Calculated properties

formula  symmetry  case  measured  functional  remark  calculated band gap Eg [eV]
AgGaTe2  I-42d  -  band gap = 1.32 eV (chalcopyrite, 298 K, direct)  WC  doubtful: the gap is so narrow that the bands may be crossed or inverted  0.09
trigonal MgGeN2  No. 156  (11-20) surface plane, film thickness 8.0 Å  MgGeN2 (Pna21): band gap = 4.28 eV (film, optical transmittance)  HSE06@PBE  -  2.06
K2S  Fm-3m  -  -  PBEsol+D3  -  2.22
orthorhombic Ti2VMoN2  No. 44  (100) surface plane, film thickness 6.0 Å  -  DFT (r2SCAN)  -  0.00
beta-NbNO  -  (010) surface plane, film thickness 10.0 Å  NbNO (P21/c): band gap = 2.1 eV (film)  HSE06@PBE  -  1.93
tetragonal Rb4SrMgZn2F12  No. 139  -  -  HSE06@PBE  -  7.19
orthorhombic TiOCl  No. 59  -  band gap = 2.0 eV (orthorhombic FeOCl type, optical spectroscopy)  rVV10  -  0.00
monoclinic ordered Zr0.5Ti0.5O2  No. 12  (001) surface plane, film thickness 19.4 Å  bulk Zr0.5Ti0.5O2 (alloy, Pbcn): band gap = 3.65 eV (diffuse reflectance at room temperature)  DFT-PBEsol  -  3.00
orthorhombic CoB  No. 62  (001) surface plane, film thickness 7.7 Å  bulk CoB (Pnma): band gap = 0 eV (a metal, no gap)  DFT (LDA)  -  0.00
hexagonal Ag2Cd  No. 194  -  -  DFT (r2SCAN)  -  0.00
monoclinic MgV2O6  No. 12  (110) surface plane, film thickness 13.0 Å  -  DFT (LDA)  -  2.15
SbGaSe2Te  Cm  sheet, 1 layer  -  PBE+D3(BJ)  -  0.46